First-principles data

tetragonal Co2NiIrAl4 (space group P4/mmm, no. 123), superlattice, 2/2 stacking | GGA-PBE | electronic density of states near the Fermi level (within about 0.4 eV) 0.479 states/eV per atom
Hf2Zr2CN3 (space group C2/m), 2 + 2 superlattice | DFT-LDA | electronic density of states near the Fermi level (within about 0.4 eV) 0.282 states/eV per atom
hexagonal Pt2BiSn (space group P-6m2, no. 187) | GGA-PBEsol | electronic density of states near the Fermi level (within about 0.4 eV) 0.401 states/eV per atom
orthorhombic YAlGe (space group Cmcm, no. 63) | PW91 | electronic density of states near the Fermi level (within about 0.4 eV) 0.303 states/eV per atom
orthorhombic Ga2NAs (space group Pmn21, no. 31) | optB88-vdW | electronic density of states near the Fermi level (within about 0.4 eV) 0.091 states/eV per atom
monoclinic Si6GeCSn4 (space group Pc, no. 7), superlattice, 2/2 stacking | LAK | electronic density of states near the Fermi level (within about 0.4 eV) 0.221 states/eV per atom
trigonal GaAlNAs (space group P3m1, no. 156) | GGA-PBE | electronic density of states near the Fermi level (within about 0.4 eV) 0.141 states/eV per atom
monoclinic TaNbPSbS2 (space group Cm, no. 8), superlattice, 1/1 stacking | AM05 (remark: doubtful: the average over energy may be far from the value at the Fermi level itself, and can even change the other way) | electronic density of states near the Fermi level (within about 0.4 eV) 0.404 states/eV per atom
Ba3SrBiSb (space group Imm2), 1 + 1 superlattice | WC | electronic density of states near the Fermi level (within about 0.4 eV) 0.533 states/eV per atom
monoclinic AlGaNP (space group Pm, no. 6), superlattice, 1/1 stacking | revPBE | electronic density of states near the Fermi level (within about 0.4 eV) 0.067 states/eV per atom
Ti2TaNbRu4 (space group P4/mmm) | DFT-LDA (remark: doubtful) | electronic density of states near the Fermi level (within about 0.4 eV) 0.852 states/eV per atom
monoclinic Zr2TaNbN4 (space group Cm, no. 8), superlattice, 1/1 stacking | AM05 | electronic density of states near the Fermi level (within about 0.4 eV) 0.338 states/eV per atom
Si3GeSn2 (space group Cm) | revPBE | electronic density of states near the Fermi level (within about 0.4 eV) 0.114 states/eV per atom
face-centered cubic titanium | GGA-PBE | electronic density of states near the Fermi level (within about 0.4 eV) 1.614 states/eV per atom | direction-averaged Drude plasma frequency 6.040 eV | product of resistivity and electron mean free path, averaged over directions 5.273 10⁻¹⁶ Ω m²; vs lab value: Ti (P63/mmc): plasma energy = 2.52 eV (Drude fit by eye to infrared optical constants)
trigonal MoWN2 (space group P3m1, no. 156), superlattice, 4/4 stacking | GGA-PBE | electronic density of states near the Fermi level (within about 0.4 eV) 0.386 states/eV per atom
hexagonal NbCrAlC (space group P63mc, no. 186) | GGA-PBEsol | electronic density of states near the Fermi level (within about 0.4 eV) 0.580 states/eV per atom